crystal; symmetry; case; theory; remark; result; observed
PbN3Cl; P2_1/m, no. 11; -; hybrid DFT (HSE06); -; "lattice parameter a 5.466 angstrom; b lattice parameter 4.245 angstrom; c-axis lattice parameter 7.693 angstrom"; -
Hf4Zr2C3N3; Pmm2, no. 25; neutral missing hafnium atom (site 4 of 4), supercell size: 24 atoms; r2SCAN+SOC; -; density of states within about 0.4 eV of the Fermi energy 0.137 states/eV per atom; -
Co3Ni2Si5; P4/mmm; (110) surface, 5.9 Å film; hybrid DFT (HSE06); doubtful: it includes the strain energy of another functional's geometry; surface formation energy 0.80 J/m^2; -
digallium pentatelluride; I4/m, no. 87; substitutional platinum impurity at the gallium site, 1 out of 8; N12; doubtful: it includes the strain energy of another functional's geometry; energy of substitution 1.57 eV; -
SrYGa4; I-4m2, no. 119; substitutional scandium impurity at the strontium site, 1 out of 5; hybrid DFT (HSE06); -; energy of substitution -0.21 eV; -
(100)-oriented HgZn2SSe2 surface; I-4m2, no. 119; 4.0 Å thin film; N12-SX; -; electron affinity (EA) 3.11 eV; -
TiMo3Se8; Pmm2, no. 25; neutral missing selenium atom (site 3 of 4), supercell size: 48 atoms; rVV10; -; density of states within about 0.4 eV of the Fermi energy 0.432 states/eV per atom; -
LiO; Pnma; -; hybrid DFT (HSE06); -; V/N 8.1 Å3/atom; LiO (P63/mmc): volume 8.37 Å³/atom (diffraction)
Rb2KTlI4; P2/m, no. 10; neutral antisite potassium on the rubidium sublattice (site 1 of 2), 32-site supercell, all Δμ = 0 relative to the elemental phases; PET-OMat-S+D3(BJ) (machine-learned potential); -; formation energy 0.02 eV; -
YScCS; P6_3mc, no. 186; -; DFT (PBEsol); -; theoretical HOMO-LUMO gap 0.000 eV; -
ordered Hg0.4Zn0.6Te; Cm, no. 8; neutral antisite mercury on the tellurium sublattice (site 3 of 5), supercell size: 30 atoms; EV93; doubtful; theoretical widest gap in the density of states around EF 0.401 eV; -
MnCoPd6; P4/mmm, no. 123; neutral missing palladium atom (next to 4 Mn and 8 Pd), supercell size: 32 atoms; DFT (r2SCAN); -; "density of states within about 0.4 eV of the Fermi energy 0.774 states/eV per atom; spin polarization ratio near the Fermi energy -31.81 %; total magnetic moment per cell 32 Bohr magnetons; maximum site-projected spin moment 4.267 Bohr magnetons"; -
(11-20)-oriented Y2PtTe surface; R3m, no. 160; 8.3 Å thin film; DFT (r2SCAN); -; "average nearest-neighbor distance ⟨dNN⟩ 2.815 angstrom; z_max − z_min of the slab's atomic positions 6.703 angstrom; minimum interatomic distance 2.695 angstrom"; -
YRhPdIn; F-43m, no. 216; -; DFT (PBEsol); -; lowest Γ-point phonon frequency excluding acoustic modes (imaginary reported as negative) 101.9 cm^-1; -
TaMo2; I4/mmm, no. 139; substitutional lead impurity at the molybdenum site, 1 out of 18; DFT (r2SCAN); -; "lattice parameter a 3.210 angstrom; c-axis lattice parameter 9.674 angstrom; average of the 8 shortest interatomic distances from the doping site 2.850 angstrom; volume change per atom 1.801 %"; -
LiNbO3-type ZnGeO3; R3c; -; DFT (r2SCAN); -; V/N 9.5 Å3/atom; -
GaAl3BAs5; R3m, no. 160; -; DFT (PBEsol); -; V/N 21.0 Å3/atom; -
Mg2MnCl6; C2/m; sheet, 1 layer; PBEsol+SOC; -; "maximum site-projected spin moment 4.430 Bohr magnetons; maximum absolute site-resolved orbital moment m_orb 0.003 Bohr magnetons"; -
MgMoN2; P63/mmc; -; DFT (r2SCAN); -; V/N 9.6 Å3/atom; volume 9.68 Å³/atom (298 K, diffraction)
ScAu3; Pmmn; -; WC; -; θD from the mean sound velocity 234.2 K; -
Ta3Al; Cmcm, no. 63; -; DFT (r2SCAN); -; density of states within about 0.2 eV of the Fermi energy 0.440 states/eV per atom; -
cubic zirconium(III) nitride; -; substitutional calcium impurity at the zirconium site, 1 out of 27; DFT (r2SCAN); -; "lattice parameter a 4.593 angstrom; average of the 6 shortest interatomic distances from the doping site 2.362 angstrom; volume change per atom 0.475 %"; -
HfZr2Au; P4/mmm, no. 123; -; DFT (r2SCAN); -; density of states within about 0.4 eV of the Fermi energy 0.814 states/eV per atom; -
Ni2AgSn; Ama2; -; DFT (PBEsol); without LO-TO splitting; maximum zone-center phonon frequency (no LO-TO splitting) 230 cm^-1; -
ordered Li3PTe1.5Se2.5; P1, no. 1; -; DFT (PBEsol); -; "Voigt–Reuss–Hill shear modulus 6.91 GPa; VRH-averaged elastic modulus E 18.76 GPa; maximum zone-centre vibrational frequency of the computational cell 428.1 cm^-1; E_mix (ref. Li3PSe4 and Li3PTe4, both Pmn21) 1.421 meV per atom; Hill-averaged Poisson ratio 0.358; polycrystalline longitudinal elastic wave velocity vl 2.898 km s⁻¹"; -
TiNb2C; P63/mmc; (10-10) surface, 10.6 Å film; DFT (PBEsol); -; vacuum work function 3.54 eV; -
Ta2NbSe6H3; Cm; -; rVV10; -; V/N 17.5 Å3/atom; -
GeSi5; Cc, no. 9; neutral missing silicon atom (site 2 of 5), supercell size: 72 atoms; DD-r2SCANH; doubtful; total magnetic moment per cell 2 Bohr magnetons; -
ordered K1.5Na0.5CuAs; Pm, no. 6; substitutional lead impurity at the sodium site, 1 out of 4; DFT (r2SCAN); doubtful; energy of substitution 1.25 eV; -
(100)-oriented Fe2NiGa surface; I4/mmm, no. 139; 3.5 Å thin film; BEEF-vdW; doubtful: it includes the strain energy of another functional's geometry; surface formation energy 1.88 J/m^2; -
(110)-oriented strontium metavanadate surface; C2/m, no. 12; 13.4 Å thin film; DFT (r2SCAN); doubtful: the cells may differ in a second way, such as a distortion that only some of them made, so their differences needn't come from the stated change; electron affinity (EA) 4.17 eV; -
Mg4Pd5Cu; P4/mmm, no. 123; substitutional gold impurity at the palladium site (next to 4 Cu, 4 Mg and 6 Pd), 1 out of 20; r2SCAN+D3(BJ)-ATM; -; energy of substitution 0.22 eV; -